{"formula": "InGa3N4", "sg": "P3m1", "experiment": "InGa3N4 (alloy, P63mc): band gap = 2.55 eV (film, 105 nm, 295 K, optical transmission)", "xc": "PBE0@PBE", "calculated smallest direct gap [eV]": 2.509}
{"formula": "TiNbRu2", "sg": "P4/mmm", "case": "-1% biaxial strain in the (001) plane", "xc": "GGA-PBE", "calculated band gap [eV]": 0.00}
{"formula": "tetragonal spinel lithium zinc niobate", "case": "-0.8% uniaxial strain along [001]", "xc": "GGA-PBEsol", "calculated band gap [eV]": 2.86}
{"formula": "calcite calcium carbonate", "sg": "R-3c, #167", "xc": "WC", "hole mass (harmonic mean over directions) [m_e]": 2.381}